* ordered Ta0.5Nb0.5N in Imm2: GGA-PBEsol shear modulus (VRH average) 259.1 GPa, E_VRH 623.6 GPa, Poisson's ratio (Hill) 0.204, polycrystalline longitudinal sound velocity 7.708 km s⁻¹, aggregate shear-wave velocity VS 4.702 km s⁻¹
* Mn2SnO4 in Imma: r²SCAN magnetization M 0.00 μ_B/atom; vs experiment: Mn2SnO4 (inverse spinel, Fd-3m): saturation moment per atom 0.0529 μB (low temperature, canted spins)
* cubic perovskite CdTiO3 in Pm-3m: GGA-PBEsol atomic volume 11.3 Å³ per atom; vs experiment: volume 10.55 Å³/atom (diffraction)
* Tm2Co3B6 in Cmmm: GGA-PBE formation enthalpy -0.57 eV atom⁻¹
* zinc blende ZnO: GGA-PBEsol atomic volume 11.8 Å³ per atom; vs experiment: ZnO (P63mc): volume 11.90 Å³/atom (293 K, diffraction)
* AgLa3GeS7 in P6_3, (0001) plane strained biaxially by +1%: r²SCAN unit cell dimension a 10.59 Å, unit cell dimension c 5.825 Å, volumetric mass density 4.819 g/cm^3, mean nearest-neighbor separation 2.475 Å, minimum first-shell distance around Ag 2.456 Å, longest Ag–X distance (X = first-shell neighbor) 2.456 Å; vs experiment: unstrained AgLa3GeS7 (hexagonal, P63): a = 10.423 Å, density 4.966 g/cm³ (calculated from X-ray cell)
* Ni3SO6 in R3: r²SCAN (remark: not the ground state) lowest ω_opt(Γ) (< 0 if imaginary) 165.1 cm⁻¹
* Li-Pd-Cd compound LiPdCd2 in Fm-3m, P = 5 GPa: PET-MAD-S 1.6 (machine-learned potential) shear modulus (VRH average) 21.98 GPa, E_VRH 61.45 GPa, C11 105.3 GPa, C12 97.80 GPa, C44 56.47 GPa, Poisson's ratio (Hill) 0.398
* ordered Cu2Ge0.5Si0.5O4 in I-4: MACE-MPA-0 (machine-learned potential) atomic volume 12.0 Å³ per atom
* cesium chromium phosphide (CsCr2P2) in I4/mmm: GGA-PBEsol atomic volume 22.3 Å³ per atom
* columbite TiO2: r2SCAN+rVV10 (remark: doubtful) me* 1.99 m0; vs experiment: TiO2 (anatase, I41/amd): electron mass 1 m_e (single crystal)
* Ti-Cr-Sn compound TiCr6Sn6 in Cmmm: GGA-PBE unit cell dimension a 5.566 Å, b lattice parameter 9.177 Å, unit cell dimension c 9.091 Å